Calculated properties

| Compound | Symmetry | Case | Method | Remark | Result | experiment |
|---|---|---|---|---|---|---|
| monoclinic hafnium titanium oxide (HfTi₃O₈) | P2 | +1.5% biaxial strain in the (001) plane | DFT-PBE | - | energy relative to the unstrained cell 4.386 meV/atom; mean in-plane stress, positive in tension 4.431 GPa | - |
| tetragonal Fe₄AsPCl₂ | P4mm | no spin | DFT (LDA) | - | density of states within about 0.4 eV of the Fermi level 0.794 states/eV per atom | - |
| tetragonal Al₂PAs | P4̄m2 | +1.8% shear strain between [100] and [001] | DFT-PBEsol | without LO-TO splitting | highest zone-center phonon 414 cm-1 | - |
| rhombohedral YAlPAs | R3m | - | DFT-PBEsol | - | density 3.479 g/cm³; mean distance to the nearest neighbour 2.477 Å; lattice constant a 4.144 Å; lattice constant c 21.36 Å; mean distance from the Y site to its 4 nearest neighbours 2.686 Å | - |
| Ti2SiGe | C2/m | - | AM05 | - | volume 15 Å³/atom | - |
| monoclinic Si₈C₇Ge | Pm | -0.5% biaxial strain in the (001) plane | PET-OMAD-S (machine-learned potential) | - | volume 11 Å³/atom | - |
| rhombohedral Ca₃SbPO₈ | R3m | - | DFT-PBEsol | - | volume 13 Å³/atom | - |
| trigonal hafnium telluride (HfTe₂) | P3̄m1 | - | PBE+D3(BJ) | without LO-TO splitting | highest zone-center phonon 185 cm-1 | - |
| trigonal Ga₂AlPAs₂ | P3m1 | +1.5% biaxial strain in the (11-20) plane | DFT (LDA) | - | hole mass (harmonic mean over directions) 0.125 m_e; energy relative to the unstrained cell 5.016 meV/atom; mean in-plane stress, positive in tension 2.456 GPa | - |
| monoclinic cadmium zinc sulfide (Cd₃ZnS₄) | Cm | +2.4% uniaxial strain along [100], other dimensions held | DFT-PBEsol | - | electron effective mass 0.13 m_e | - |
| trigonal TaTi₅C₄Si₂ | P3̄m1 | - | DFT (LDA) | - | lattice constant a 3.041 Å; lattice constant c 17.55 Å; density 6.195 g/cm³; mean distance to the nearest neighbour 2.187 Å | - |
| rhombohedral Cd₂SeTe | R3m | - | PET-OMAD-S+D3(BJ) (machine-learned potential) | - | lowest optical phonon at the zone centre (negative if imaginary) 23.90 cm⁻¹ | - |
| trigonal vanadium tin sulfide (VSnS₄) | P3m1 | spins alternating (0001) planes | DFT (LDA) | doubtful: it includes the strain energy of another functional's geometry | energy relative to the ferromagnetic start 0.21 meV per V atom | - |
| L12 Ni₃Mn | Pm3̄m | - | SevenNet-0 (machine-learned potential) | - | bulk modulus 181 GPa | - |
| cubic cesium rubidium tin chloride (CsRbSnCl₆) | F4̄3m | - | SevenNet-l3i5 (machine-learned potential) | - | formation energy -1.5 eV/atom | - |
| orthorhombic SnSi₃O₈ | Pmmm | +1% biaxial strain in the (001) plane | DFT-PBEsol | - | volume 9 Å³/atom | - |
| tetragonal barium zirconium tin oxide (Ba₂ZrSnO₆) | P4/mmm | P4/mmm order with 67% unlike pairs | PET-OMat-S (machine-learned potential) | - | energy relative to the Fm-3m order 6.326 meV/atom | - |
| orthorhombic intermetallic MnFePtNi | Pmmm | - | DFT-PBE | doubtful: it includes the strain energy of another functional's geometry | formation energy -0.2 eV/atom | - |
| SiSn | Imm2 | +1.2% biaxial strain in the (001) plane | GFN1-xTB (tight binding) | - | energy relative to the unstrained cell 1.880 meV/atom; mean in-plane stress, positive in tension 0.923 GPa | - |
| cubic Laves phase ScAl₂ | - | - | PET-OMAD-S (machine-learned potential) | - | volume 18 Å³/atom | - |
| tetragonal copper zinc oxide (CuZnO₂) | P4/nmm | - | DFT-PBEsol | - | density 5.311 g/cm³; mean distance to the nearest neighbour 1.961 Å; lattice constant a 3.865 Å; lattice constant c 6.739 Å; mean distance from the Cu site to its 4 nearest neighbours 1.943 Å | - |
| rhombohedral InBSb₂ | R3m | - | DFT (LDA) | - | density of states within about 0.2 eV of the Fermi level 0.217 states/eV per atom; mean Fermi velocity 4.664 10⁵ m/s | - |
| SrO | - | sheet | DFT-PBE | - | ionization potential 3.3 eV | - |
| tetragonal lead hafnium niobium oxide (Pb₂HfNbO₆) | P4/mmm | +1% uniaxial strain along [001] | DFT-PBEsol | - | volume 14 Å³/atom | - |
| CdZnS2 | R3m | - | HSE06@PBE | - | computed smallest direct gap 2.376 eV | - |
| tetragonal Pb₅SSeTe₃ | I4mm | - | DFT (LDA) | doubtful: the gap is so narrow that the bands may be inverted | electron effective mass 0.19 m_e | - |
| tetragonal manganese mercury silicide (Mn₂HgSi) | P4/mmm | - | DFT-PBE | - | magnetic moment 1.2 μB/atom | - |
| RuNi2Al6 | P-3m1 | - | PET-OMat-S (machine-learned potential) | - | formation energy -0.4 eV/atom | - |
| B1 InN | - | - | DFT-PBE | without LO-TO splitting | highest zone-center phonon 248 cm-1 | InN (F-43m): highest zone-centre phonon 457 cm⁻¹ (film, Raman scattering) |
| Mn3Co3Si2 | P-4m2 | - | PET-OMat-S (machine-learned potential) | - | volume 11 Å³/atom | - |
| trigonal CaGeCO | P3m1 | - | PW91 | - | density of states within about 0.2 eV of the Fermi level 0.939 states/eV per atom; mean Fermi velocity 1.681 10⁵ m/s | - |
| tetragonal Al₄PSbAs₂ | I4̄ | +2.4% biaxial strain in the (001) plane | GLLB-SC | - | computed band gap 1.8 eV | - |